Simulation summary

| Compound | Space group | Case | lab value | Theory | Remark | Result |
|---|---|---|---|---|---|---|
| AlAs4B3 | Imm2 | - | - | r²SCAN+D3(BJ) | - | mean atomic volume 15.7 Å^3/atom |
| AsIn4P3 | Amm2 | - | - | DFT-r2SCAN | - | calculated energy band gap 0.55 eV |
| rhombohedral Al4C3 | - | biaxial ε∥ = +3%, (0001) plane | - | DFT-PBEsol | - | out-of-plane strain normal to (0001) -0.852 % |
| GeSi7W4 | Amm2 | at 4 GPa | - | DFT-r2SCAN | - | longest Si bond length in the first coordination shell 2.649 Å; volumetric change -1.680 % |
| Bi2FeO6Sc | R3 | - | - | DFT-PBEsol | doubtful: it includes the strain energy of another functional's geometry | E_f -1.80 eV atom⁻¹ |
| MoS4W | P-3m1 | - | - | DFT-PBE | doubtful: it includes the strain energy of another functional's geometry | E_f -0.92 eV atom⁻¹ |
| γ-Ge3N4 | Fd-3m | - | - | B3LYP | - | calculated smallest direct gap 3.918 eV |
| O3Rb2Te | C2/m | biaxial ε∥ = +1%, (010) plane | - | HSE06@PBE | - | calculated smallest direct gap 5.001 eV |
| Al2N4ScY | Cm | - | - | DFT-PBE | - | calculated smallest direct gap 1.772 eV |
| Al2C3Ti5 | R-3m | - | - | revTPSS | - | electronic DOS in a window of about ±0.2 eV centered on the Fermi energy 0.338 states/eV per atom |
| ScTeCl | - | sheet, +3.6% uniaxial strain in its plane, at right angles to a shortest lattice vector, other dimensions held | - | DFT-r2SCAN | without LO-TO splitting | highest phonon wavenumber at q = 0 (without LO–TO splitting) 452 1/cm |
| hcp Cu | P63/mmc | +2% biaxial strain in the (0001) plane, other dimensions held | - | GFN1-xTB (tight binding) | - | lowest ω_opt(Γ) (< 0 if imaginary) 62.42 1/cm |
| SnWO5 | Pmc21 | +1% uniaxial strain along [001] | - | HSE06@PBE | - | calculated smallest direct gap 3.641 eV |
| wurtzite ZnO | P63mc | +2% uniaxial strain along [0001] | unstrained ZnO (P63mc): volume 11.90 Å³/atom (298 K, diffraction) | Tersoff (force field) | - | mean atomic volume 11.9 Å^3/atom |
| Bi2O3 | P-3m1 | at 4.5 GPa | - | DFT-PBE | without LO-TO splitting | highest phonon wavenumber at q = 0 (without LO–TO splitting) 419 1/cm |
| Co9Ta2Ti | P-3m1 | uniaxial [0001] strain of +2.4% | - | WC | - | electronic DOS in a window of about ±0.4 eV centered on the Fermi energy 1.230 states/eV per atom |